Computed values

DFT-PBEsol predicts that a sheet of Hf3SnSe2S6 (+3% biaxial strain in its plane) has an avg. NN distance rNN of 2.585 Å, a thickness between the outermost atoms of 3.189 Å, a shortest center-to-vertex distance in the Hf coordination polyhedron of 2.553 Å and a distance from Hf to its farthest first-shell neighbor of 2.699 Å. rev-vdW-DF2 predicts that AuFeOS [R3m] (+2.4% biaxial strain in the (0001) plane) has a V/N of 15.1 Å³/atom. DFT-r2SCAN gives Cd3VRhO6 [P-1] a largest single-site spin moment (m_max) of 1.840 μ_B. mBJ predicts that Al1 Ga2 Lu2 N5 [No. 107] has an average electron effective mass of 0.38 m_e. B3LYP gives ZrSe2 [P42/nmc] a theoretical energy gap of 1.56 eV. Experimentally, ZrSe2 (P-3m1) has a band gap of 1.12 eV (single crystal, optical absorption). GFN1-xTB (tight binding) gives Si2GeSn [Pm] (+4.5% biaxial strain in the (010) plane) a V/N of 25.3 Å³/atom. DFT-PBE predicts that L11 NiCu [R-3m] has a magnetization M of 0.08 Bohr magnetons per atom. PET-OMAD-S (machine-learned potential) gives N5 Sc4 Y1 [No. 139] (remark: without LO-TO splitting) a top zone-centre optical mode of 650 cm^-1. PBE+U gives Cr1 K1 Li2 O3 [No. 62] a magnetization M of 0.43 Bohr magnetons per atom. CHGNet 0.3.0+D3(BJ) (machine-learned potential) gives monoclinic bismuth trioxide (+3% biaxial strain in the (010) plane) (remark: doubtful: it relaxed to a cell whose proportions differ from the given one's by over 8%) a V/N of 16.6 Å³/atom. In experiments on unstrained Bi2O3 (P21/c), the volume is 16.51 Å³/atom (diffraction). r2SCAN+rVV10 gives Mn1 Ti1 Zr1 [No. 74] a D(E) averaged from about 0.2 eV below to about 0.2 eV above EF of 0.901 states/eV per atom. SevenNet-0 (machine-learned potential) gives In4PAs3 [Amm2] a heat of formation of -0.22 eV per atom.